Simulation summary

1. trigonal copper indium oxide (CuInO2) in P3m1: hybrid DFT (HSE06) calculated bandgap 0.00 eV
2. 2H-aluminium nitride, ε_biax = +2.4% in the (0001) plane: DFT (r2SCAN) calculated direct band gap 4.371 eV [experimental value: unstrained AlN (wurtzite, P63mc): band gap 6.2 eV (298 K)]
3. tetragonal tungsten silicide in I4/mmm, ε_biax = -1% in the (001) plane: DFT (PBEsol) volume 13.2 Å³ per atom [experimental value: unstrained WSi2 (I4/mmm): volume 13.48 Å³/atom (diffraction)]
4. tetragonal In2PAs in P-4m2: PET-MAD-S 1.6 (machine-learned potential) E − E(Pca21) -132.0 meV atom⁻¹